DFT results

We ran PBEsol on SnInCu (space group F-43m) and found that its average DOS within approximately ±0.2 eV of the Fermi level is 0.363 states/eV per atom, its average Fermi velocity is 11.74 10⁵ m/s, its G_VRH is 25.44 GPa, its VRH Young's modulus is 68.42 GPa, its stiffness matrix element C11 is 113.5 GPa and its stiffness matrix element C12 is 53.30 GPa.

When NaCuSe (space group P63/mmc) is calculated with LDA, the G_VRH is 25.48 GPa, the VRH Young's modulus is 65.30 GPa, the stiffness matrix element C11 is 145.8 GPa, the stiffness matrix element C12 is 70.49 GPa, the stiffness matrix element C13 is 20.14 GPa and the stiffness matrix element C33 is 42.23 GPa.

When C₂₀H₁₆Cl₄Cu₄N₄ (space group P-1) is calculated with HSE06+D3(BJ), the mean atomic volume is 11.3 Å³ per atom. In experiments on it, the volume is 11.92 Å³/atom (293 K, diffraction).

When VRbBr₃ (space group P6₃/mmc) is calculated with LDA, the theoretical band gap is 0.24 eV.

We ran r2SCAN on Ga₅Mn₂Hf (space group I4/mmm) (spin polarization neglected) and found that its average DOS within approximately ±0.4 eV of the Fermi level is 1.014 states/eV per atom and its E − EFM (FM-initialized reference) is 1202 meV per Mn atom.

When Sn₂Cu₂PtCoZr₂ (space group P-4m2) is calculated with HISS, the theoretical band gap is 0.00 eV.

When SbAs₃S₄Te₂ (space group Cm) is calculated with PBEsol, the theoretical band gap is 0.39 eV.

We ran HSE06 on In3AlSb4 (space group R-3m) and found that its average DOS within approximately ±0.2 eV of the Fermi level is 0.463 states/eV per atom.